monoclinic ordered In0.25Ga0.25Al0.5P (Cm), (010) surface, 4.0 Å film | HSE06@PBE | computed smallest direct gap: 2.962 eV
hexagonal cadmium selenide, (11-20) surface, 10.8 Å film | HSE06@PBE | computed smallest direct gap: 2.192 eV [measured: bulk CdSe (P63mc): band gap 1.7 eV (300 K)]
In3P2As (Imm2) | HSE06@PBE | computed smallest direct gap: 0.860 eV
monoclinic NbOBrI (C2), atomically thin sheet, 1 layer | HSE06 hybrid DFT | computed smallest direct gap: 1.891 eV
rhombohedral zinc indium aluminum sulfide ZnInAlS4 (R3m), (11-20) surface, 7.9 Å film | HSE06 hybrid DFT | computed smallest direct gap: 2.460 eV
orthorhombic magnesium silicon nitride (Pna2_1), (100) surface, 5.3 Å film | PBE0@PBE | computed smallest direct gap: 4.327 eV [measured: MgSiN2 (Pna21): smallest direct gap 6.35 eV (film, optical transmittance)]
orthorhombic ordered W0.5Mo0.5O3 (Amm2) | HSE06@PBE | computed smallest direct gap: 2.514 eV
t-hafnium oxide, (100) surface, 7.2 Å film | HSE06@PBE | computed smallest direct gap: 5.595 eV [measured: bulk HfO2 (monoclinic, P21/c): smallest direct gap 5.61 eV (powder, 300 K, diffuse reflectance)]
CsCl-type RbI (Pm-3m), (110) surface, 12.3 Å film | GGA-PBEsol | computed smallest direct gap: 3.201 eV [measured: bulk RbI (rocksalt, Fm-3m): band gap 6.1 eV]
hexagonal boron phosphide (P6_3/mmc), atomically thin sheet, 2 layers | GGA-PBE | computed smallest direct gap: 0.457 eV [measured: BP (F-43m): smallest direct gap 4.25 eV (film, photo- and electroreflectance)]
monoclinic KO3Cl, (010) surface, 11.2 Å film | r²SCAN+rVV10 | computed smallest direct gap: 5.733 eV [measured: bulk KO3Cl (P21/m): band gap 8.0 eV (reflection and photoemission yield spectra)]
monoclinic ordered AlP0.5As0.5 (Cm) | HSE06+D4 | computed smallest direct gap: 2.444 eV